Calculated properties

GGA-PBEsol run on diamond-cubic germanium (space group Fd-3m), under 1.5 GPa pressure (remark: without LO-TO splitting) finished: top optical phonon = 293 cm-1; vs measured: Ge (diamond cubic, Fd-3m) at ambient pressure: highest zone-centre phonon 300.5 cm⁻¹ (300 K, micro-Raman spectroscopy)
LDA run on tetragonal ordered Ga0.5Al0.5N (space group P4/mmm), [001] axis strained uniaxially by -3% (remark: without LO-TO splitting) finished: top optical phonon = 758 cm-1
MACE-MPA-0 (machine-learned potential) run on trigonal CoCuAl3 (space group P3m1) (remark: without LO-TO splitting) finished: top optical phonon = 359 cm-1
PET-OMAD-S (machine-learned potential) run on L12 Pd3Pb (remark: without LO-TO splitting) finished: top optical phonon = 179 cm-1
PET-OMAD-S (machine-learned potential) run on cubic KTO (space group Pm-3m) (remark: without LO-TO splitting) finished: top optical phonon = 525 cm-1; vs measured: highest zone-centre phonon 838 cm⁻¹ (cubic perovskite, 295 K, infrared reflectance)
GGA-PBEsol run on α-Sn (space group Fd-3m), +1.5% biaxial strain in the (001) plane (remark: without LO-TO splitting) finished: top optical phonon = 179 cm-1; vs measured: Sn (diamond cubic (alpha-Sn), Fd-3m): highest zone-centre phonon 198 cm⁻¹ (film, 300 K, Raman spectroscopy)
PET-MAD-S 1.6 (machine-learned potential) run on NaCl-type hafnium carbide (remark: without LO-TO splitting) finished: top optical phonon = 411 cm-1
PBE+D3(BJ) run on cubic LiAg (space group Pm-3m), constrained to the MgAg lattice (remark: without LO-TO splitting) finished: top optical phonon = 271 cm-1
GGA-PBEsol run on β-PbO2 (space group P42/mnm) (remark: without LO-TO splitting) finished: top optical phonon = 615 cm-1; vs measured: highest zone-centre phonon 653 cm⁻¹ (Raman)
GGA-PBEsol run on B2 MgAg (space group Pm-3m) (remark: without LO-TO splitting) finished: top optical phonon = 210 cm-1
GGA-PBEsol run on tetragonal Cd3S2Se (space group I-4m2) (remark: without LO-TO splitting) finished: top optical phonon = 280 cm-1
GGA-PBEsol run on beta-lithium antimonide, biaxially strained by +0.8% in the (001) plane (remark: without LO-TO splitting) finished: top optical phonon = 340 cm-1
GGA-PBEsol run on hexagonal TiNbN2 (space group P-6m2) (remark: without LO-TO splitting) finished: top optical phonon = 635 cm-1
GGA-PBEsol run on rhombohedral AlBP2 (space group R3m), [0001] axis strained uniaxially by -0.8% (remark: without LO-TO splitting) finished: top optical phonon = 716 cm-1
GGA-PBEsol run on rhombohedral lithium nitrate (space group R-3c) (remark: without LO-TO splitting) finished: top optical phonon = 1410 cm-1; vs measured: highest zone-centre phonon 1385 cm⁻¹ (single crystal, polarized Raman spectroscopy)
GGA-PBE run on tetragonal TiWAl2 (space group P4/mmm) (remark: without LO-TO splitting) finished: top optical phonon = 306 cm-1
GGA-PBEsol run on Ca2Si (space group Fm-3m) (remark: without LO-TO splitting) finished: top optical phonon = 222 cm-1
LDA run on YAlN2 (space group P3m1) (remark: without LO-TO splitting) finished: top optical phonon = 721 cm-1
GGA-PBEsol run on ZrHf2C3 (space group Immm) (remark: without LO-TO splitting) finished: top optical phonon = 635 cm-1
GFN1-xTB (tight binding) run on omega-titanium, under 12 GPa pressure (remark: without LO-TO splitting) finished: top optical phonon = 315 cm-1
PET-OMat-S+D3(BJ) (machine-learned potential) run on 2H-silicon carbide, biaxially strained by -1.5% in the (10-10) plane (remark: without LO-TO splitting) finished: top optical phonon = 865 cm-1; vs measured: unstrained SiC (3-layer polytype, F-43m): highest zone-centre phonon 795 cm⁻¹ (Raman)
GGA-PBEsol run on trigonal BaAg2S2 (space group P-3m1) (remark: without LO-TO splitting) finished: top optical phonon = 258 cm-1
PET-OMAD-S (machine-learned potential) run on tetragonal SrMoS4 (space group I4_1/a) (remark: without LO-TO splitting) finished: top optical phonon = 490 cm-1
GGA-PBEsol run on CrB-type niobium monoboride, +1% axial strain along [010] at fixed cross-section (remark: without LO-TO splitting) finished: top optical phonon = 623 cm-1
GGA-PBEsol run on Pt2CuAl (space group P3m1) (remark: without LO-TO splitting) finished: top optical phonon = 367 cm-1
GGA-PBEsol run on rhombohedral ordered Hf0.5Ti0.5N (space group R3m) (remark: without LO-TO splitting) finished: top optical phonon = 553 cm-1
GGA-PBEsol run on half-Heusler TiNiSi (remark: without LO-TO splitting) finished: top optical phonon = 343 cm-1
GGA-PBEsol run on tetragonal SnPb2S2Se (space group I4/mmm) (remark: without LO-TO splitting) finished: top optical phonon = 167 cm-1
PET-OMAD-S (machine-learned potential) run on tetragonal BaAgSF (space group P4/nmm) (remark: without LO-TO splitting) finished: top optical phonon = 277 cm-1
GGA-PBEsol run on AuCu3-type ScIn3 (space group Pm-3m) (remark: without LO-TO splitting) finished: top optical phonon = 190 cm-1
GGA-PBEsol run on tetragonal In2GaP3 (space group I-4m2) (remark: without LO-TO splitting) finished: top optical phonon = 341 cm-1
GGA-PBEsol run on tetragonal TaRuN (space group P4/nmm) (remark: without LO-TO splitting) finished: top optical phonon = 580 cm-1